At the GGA-PBEsol level, La2 Sn2 Zr1 [No. 71] shows a heat of formation of -0.6 eV/atom.

At the r²SCAN level, Nb3 O10 V1 [No. 1] (under biaxial strain of -1.6% in the (001) plane) shows a lattice parameter a of 4.755 Å, a b-axis lattice constant of 5.428 Å, a unit-cell parameter c of 6.768 Å, a ρ of 5.116 g/cm³, a nearest-neighbor distance averaged over all atoms of 1.817 Å and a smallest first-neighbour distance of niobium of 1.779 Å.

At the GGA-PBEsol level, Co4 Ni4 Pd4 Pt1 [No. 87] shows a near-Fermi-level density of states (DOS, window half-width ≈ 0.4 eV) of 1.214 states/eV per atom, a spin polarization near the Fermi level of -63.98 % and a largest atomic spin magnetic moment of 1.872 μB.

Experimentally, C8H8Br4 (P21/c) has a volume of 13.40 Å³/atom (173 K, diffraction). At the PET-MAD-S 1.6+D3(BJ) (machine-learned potential) level, C₈H₈Br₄ [No. 14] shows a volume of 13 Å³ per atom.

According to GGA-PBEsol, Au3 Pd1 Sn6 [No. 156] has a volume of 23 Å³ per atom.

According to PET-OMat-S (machine-learned potential), Ni1 P2 Pd1 Zr4 [No. 6] has a bulk modulus of 144 GPa.

According to rVV10, Pt4TiSSe9 [P3m1] has a Hill shear modulus of 26.51 GPa, a Young's modulus (Voigt–Reuss–Hill average) of 67.24 GPa, an elastic stiffness constant C11 of 141.3 GPa, an elastic stiffness constant C12 of 47.88 GPa, an elastic stiffness constant C13 of 29.53 GPa and an elastic stiffness constant C33 of 38.31 GPa.

According to rVV10, C₆H₆S₄ [No. 4] has a heat of formation of 0.0 eV/atom.

According to HISS, Lu2ZnNi2 [Immm] (-3% uniaxial strain along [100]) has a theoretical bandgap of 0.0 eV.

At the r²SCAN level, Ba2MnSe4 [Fmmm] (remark: not the ground state) shows a d_max from Mn to its first coordination shell of 2.572 Å.

According to MS1, Hf2 In1 N1 [No. 166] (under uniaxial strain of -1% in the [11-20] direction) has a theoretical bandgap of 0.0 eV.

At the DD-PBE0 level, SrAg2SeTe [P3m1] (+1.5% biaxial strain in the (10-10) plane) shows a theoretical bandgap of 1.0 eV.